Calculated properties

monoclinic BaSrRuCdO₆ (Cm) | SevenNet-l3i5 (machine-learned potential) | volume: 14 Å³/atom
hexagonal Mg₃CuAl₃Si₂ (P6̄2m) | TM | volume: 16 Å³/atom
tetragonal ScRh₂Ni (P4/mmm) | PET-OMat-S (machine-learned potential) | volume: 14 Å³/atom
rhombohedral CsBrF₆ (cesium hexafluorobromate) (R3̄m), +2.25% biaxial strain in the (11-20) plane | LDA | volume: 16 Å³/atom; vs observed: unstrained CsBrF6 (R-3): volume 17.48 Å³/atom (diffraction)
tetragonal Ni₄NbV₃ (I4/mmm) | HSE06 | volume: 12 Å³/atom
tetragonal Ti₂PdNi₃Al₂ (P4̄m2) | LDA | volume: 13 Å³/atom
rhombohedral InBP₂ (R3m), +1.2% uniaxial strain along [1-100] | PBEsol | volume: 18 Å³/atom
tetragonal Sc₂ZrIn (P4/mmm), +1% biaxial strain in the (001) plane | r²SCAN | volume: 23 Å³/atom
1T-PdSe2 (P-3m1) | PBEsol | volume: 19 Å³/atom; vs observed: PdSe2 (Pbca): volume 21.20 Å³/atom (diffraction)
Ga2SbS4 (I4/m) | r²SCAN | volume: 24 Å³/atom
tetragonal K₂Li₂SeTe (P4mm), +1.2% uniaxial strain along [110] | LDA | volume: 25 Å³/atom
monoclinic Ga₃AlN₄ (Pm) | MACE-MPA-0 (machine-learned potential) | volume: 11 Å³/atom
Ta2TiMo3 (P4/mmm) | PBEsol | volume: 16 Å³/atom
monoclinic SnSi₃ (P2/m) | WC | volume: 23 Å³/atom
Y2AlN3 (Immm), +1.6% biaxial strain in the (010) plane | PET-OMat-S (machine-learned potential) | volume: 13 Å³/atom
rhombohedral Mn₂Ge₂STe₃ (R3m) | N12 (remark: not the ground state) | volume: 21 Å³/atom
rhombohedral LaFClI (R3m), -0.75% biaxial strain in the (0001) plane | rVV10 | volume: 27 Å³/atom
hexagonal Ti₂Sn (P6₃/mmc), -3% biaxial strain in the (0001) plane | r2SCAN+SOC | volume: 17 Å³/atom; vs observed: unstrained Ti2Sn (P63/mmc): volume 17.81 Å³/atom (diffraction)
hexagonal LuHBrI (P6₃mc) | rVV10 | volume: 24 Å³/atom
rhombohedral NiAlH₆ (R3̄) | HSE06 | volume: 8 Å³/atom
trigonal In₅AlP₆ (P3m1) | r2SCAN+SOC | volume: 25 Å³/atom
Sc2Ni2Si (Immm) | HSE12s | volume: 15 Å³/atom
orthorhombic PbSn₃Te₃Se (Amm2) | PBEsol | volume: 30 Å³/atom
cubic Mo (molybdenum) (Im3̄m) | LDA | volume: 15 Å³/atom; vs observed: volume 15.58 Å³/atom (diffraction)
cubic PtAg₃ (Pm3̄m) | r²SCAN | volume: 17 Å³/atom
LaZrBiO6 (P312) | LDA | volume: 15 Å³/atom
rhombohedral HgSiF₆ (mercury(II) hexafluorosilicate) (R3̄) | LDA | volume: 12 Å³/atom
cubic Sc₄NiPt₃Sb₄ (P4̄3m) | r²SCAN | volume: 21 Å³/atom
tetragonal MgAg₂GeS₄ (I4̄) | r²SCAN | volume: 22 Å³/atom
HfNi2Cu (I-4m2) | PBEsol | volume: 13 Å³/atom
triclinic Zn₂Ge₂P₂SbAs (P1) | MACE-MPA-0+D3(BJ) (machine-learned potential) | volume: 22 Å³/atom
monoclinic KNaTl₂Br₄ (P2/m) | mBEEF | volume: 35 Å³/atom